| formula | symmetry | functional | remark | computed E_g [eV] | experiment |
|---|---|---|---|---|---|
| KWO₂F₃ | Imma | HSE06 | - | 5.79 | - |
| Ni₅Pd₂ intermetallic | Ibam | HSE06 | - | 0.00 | - |
| Hf₂Pd₃Pt intermetallic | P4mm | r²SCAN | - | 0.00 | - |
| cesium iron plutonium chloride CsFe₂PuCl₈ | C2 | HSE06 | - | 2.97 | - |
| potassium palladium fluoride KPdF₄ | Cmcm | r²SCAN | - | 0.19 | - |
| cesium sodium europium chloride Cs₂NaEuCl₆ | Fm-3m | r2SCAN+rVV10 | - | 0.42 | Cs2NaEuCl6 (Fm-3m): optical gap 3.61 eV (nanostructure, UV-vis absorption) |
| FePt₄ intermetallic | I4/m | r²SCAN | - | 0.00 | - |
| potassium niobium sulfide K₃NbS₄ | Pnma | HSE06 | - | 3.31 | - |
| PdIrO4 | P2/m | HSE06 | - | 0.00 | - |
| dysprosium rhodium germanide Dy₂Rh₃Ge₅ | Ibam | r²SCAN | 4f levels left out | 0.00 | - |
| V3Cr2Rh | P4/mmm | r²SCAN | - | 0.00 | - |
| barium hafnium sulfide Ba₂HfS₄ | I4/mmm | GW (G0W0@r2SCAN) | - | 2.09 | - |
| calcium lead platinum oxide CaPb₂PtO₆ | Cmmm | HSE06 | - | 0.00 | - |
| Fr2PbBr2Cl2 | I4/mmm | r2SCAN+rVV10 | - | 2.85 | - |
| Y₆In₅Al intermetallic | Cmmm | r²SCAN | - | 0.00 | - |
| Ba₄Pd intermetallic | C2/c | r2SCAN+rVV10 | - | 0.00 | - |